{"formula": "Mg2CdZnSe4", "sg": "I-42m", "case": "(100) surface, 8.9 Å film", "xc": "r2SCAN", "conduction band minimum below the vacuum level [eV]": 5.51}
{"formula": "Tl2PtCl6 (thallous chloroplatinate)", "sg": "Fm-3m", "case": "(111) facet, 22.4 Å film", "xc": "TM", "conduction band minimum below the vacuum level [eV]": 4.86}
{"formula": "SrRbSb(100) surface", "sg": "P4/nmm", "case": "8.4 Å film", "xc": "r2SCAN", "conduction band minimum below the vacuum level [eV]": 2.37}
{"formula": "AuInTe2", "sg": "P21", "case": "(100) surface, 6.8 Å film", "xc": "PBEsol", "conduction band minimum below the vacuum level [eV]": 4.40}
{"formula": "Al4InAs3Sb2(010) surface", "sg": "Cm", "case": "8.4 Å film", "xc": "r2SCAN", "conduction band minimum below the vacuum level [eV]": 4.03}
{"formula": "BiSF(11-20) surface", "sg": "P63mc", "case": "6.0 Å film", "xc": "r2SCAN", "conduction band minimum below the vacuum level [eV]": 3.25}
{"formula": "CdS (cadmium monosulfide)", "sg": "P42/mnm", "case": "(100) facet, 10.6 Å film", "measured": "CdS (P63mc): electron affinity 4.8 eV (single crystal, photoemission)", "xc": "r2SCAN", "conduction band minimum below the vacuum level [eV]": 4.27}
{"formula": "PdFr2Br6(111) surface", "sg": "Fm-3m", "case": "18.6 Å film", "xc": "r²SCAN+D3(BJ)+SOC", "conduction band minimum below the vacuum level [eV]": 5.09}
{"formula": "RbMgSbBr6", "sg": "P312", "case": "(11-20) surface, 14.1 Å film", "xc": "PBEsol", "conduction band minimum below the vacuum level [eV]": 3.94}
{"formula": "Al2GaPSb2(100) surface", "sg": "Imm2", "case": "4.2 Å film", "xc": "PBEsol", "conduction band minimum below the vacuum level [eV]": 3.79}
{"formula": "LiLuF4 (lutetium lithium fluoride)", "sg": "I41/a", "case": "(101) facet, 9.2 Å film", "xc": "PBEsol", "conduction band minimum below the vacuum level [eV]": 1.70}
{"formula": "SrZrSe3 (strontium zirconium selenide)", "sg": "Pnma", "case": "(010) facet, 5.9 Å film", "xc": "HSE06", "conduction band minimum below the vacuum level [eV]": 4.13}
{"formula": "Hg4CdSe4Te(100) surface", "sg": "I-4m2", "case": "6.6 Å film", "xc": "SCAN+rVV10", "conduction band minimum below the vacuum level [eV]": 4.66}
{"formula": "Zn3BeSeTe3(010) surface", "sg": "Cm", "case": "8.3 Å film", "xc": "HISS", "conduction band minimum below the vacuum level [eV]": 2.94}
{"formula": "Hf3S2Se3Te", "sg": "Cm", "case": "two-dimensional structure, 1 layer", "xc": "r²SCAN+D3(BJ)", "conduction band minimum below the vacuum level [eV]": 4.84}
{"formula": "InSb2Se(010) surface", "sg": "P-1", "case": "7.0 Å film", "xc": "HSE06", "conduction band minimum below the vacuum level [eV]": 3.45}
{"formula": "Hg2Zn2STe3", "sg": "Cm", "case": "(010) surface, 10.8 Å film", "xc": "r²SCAN-L", "conduction band minimum below the vacuum level [eV]": 4.19}
{"formula": "K5H4F(100) surface", "sg": "Immm", "case": "5.9 Å film", "xc": "r²SCAN+rVV10", "conduction band minimum below the vacuum level [eV]": 0.52}
{"formula": "CuTa2O6 (copper(II) tantalate)", "sg": "Imm2", "case": "(100) facet, 5.7 Å film", "xc": "HSE06", "conduction band minimum below the vacuum level [eV]": 4.84}
{"formula": "TaAlCa2O6(010) surface", "sg": "P21/c", "case": "5.4 Å film", "xc": "r2SCAN", "conduction band minimum below the vacuum level [eV]": 1.38}
{"formula": "VMgO3(110) surface", "sg": "Cmcm", "case": "18.6 Å film", "xc": "LDA", "conduction band minimum below the vacuum level [eV]": 3.83}
{"formula": "Al2Ga2NP3(11-20) surface", "sg": "R3m", "case": "9.2 Å film", "xc": "PBEsol", "conduction band minimum below the vacuum level [eV]": 4.27}
{"formula": "Mg2Cd3Te5", "sg": "C2", "case": "(100) surface, 20.4 Å film", "xc": "HSE06", "conduction band minimum below the vacuum level [eV]": 4.05}
{"formula": "Cd2ZnBe3Se3Te3(10-10) surface", "sg": "P31m", "case": "6.1 Å film", "xc": "PBEsol+D3(BJ)", "conduction band minimum below the vacuum level [eV]": 3.55}
{"formula": "Mo2SSeTe2", "case": "two-dimensional structure", "xc": "r2SCAN", "remark": "doubtful", "conduction band minimum below the vacuum level [eV]": 4.02}
{"formula": "TaLaN2O(010) surface", "sg": "Pbcm", "case": "11.2 Å film", "xc": "r2SCAN", "conduction band minimum below the vacuum level [eV]": 3.38}
{"formula": "In4S3Se3", "sg": "C2", "case": "(100) surface, 9.8 Å film", "xc": "PBEsol", "conduction band minimum below the vacuum level [eV]": 5.04}
{"formula": "CaSn2Te3", "sg": "P-3m1", "case": "(11-20) surface, 8.9 Å film", "xc": "HISS", "conduction band minimum below the vacuum level [eV]": 3.20}
{"formula": "ScNbO4 (scandium orthoniobate)", "sg": "C2/m", "case": "(110) facet, 11.1 Å film", "xc": "PBEsol", "conduction band minimum below the vacuum level [eV]": 3.61}
{"formula": "In2SnTeO8", "sg": "Cmmm", "case": "(010) surface, 10.5 Å film", "xc": "HSE06", "conduction band minimum below the vacuum level [eV]": 5.72}
{"formula": "vacancy-ordered double perovskite rubidium hexachlorohafnate(111) surface", "case": "5.8 Å film", "xc": "r²SCAN+rVV10", "conduction band minimum below the vacuum level [eV]": 2.53}
{"formula": "NaAlSe2", "sg": "C2/c", "case": "(010) surface, 4.4 Å film", "xc": "MS1", "conduction band minimum below the vacuum level [eV]": 2.31}